According to PBE+D3, Ba2S3 in I41md has a bulk elastic modulus of 35 GPa.

According to GGA-PBE, PtAu7 in Fm-3m has a bulk elastic modulus of 153 GPa.

At the GGA-PBE level, B2 YAu in Pm-3m (in the unit cell of YZn) shows a bulk elastic modulus of 93 GPa.

According to MACE-MPA-0 (machine-learned potential), Ga4HfO8 in C2/m has a bulk elastic modulus of 140 GPa.

At the r²SCAN level, corundum-type indium sesquioxide shows a bulk elastic modulus of 176 GPa. Experiment gives In2O3 (R-3c) a bulk modulus of 176 GPa (powder, room-temperature X-ray diffraction in a diamond anvil cell).

At the revPBE+D3(BJ) level, ZnGeN2 (zinc germanium dinitride) in P3m1 (in the unit cell of ZnSiN2) shows a bulk elastic modulus of 254 GPa.

At the SevenNet-0 (machine-learned potential) level, CsLaAl2Ge2 in Pmm2 shows a bulk elastic modulus of 36 GPa.

At the PET-OMat-S (machine-learned potential) level, GaBN2 in R3m shows a bulk elastic modulus of 227 GPa.

At the GGA-PBEsol level, CoZnAl in F-43m shows a bulk elastic modulus of 121 GPa.

At the GGA-PBE level, ordered HgSe0.5Te0.5 in P3m1 shows a bulk elastic modulus of 37 GPa.

According to MACE-MPA-0 (machine-learned potential), InGa2Al3N6 in P31m has a bulk elastic modulus of 168 GPa.

At the GGA-PBE level, In2AlAs3 in P3m1 (in the unit cell of In2GaAs3) shows a bulk elastic modulus of 51 GPa.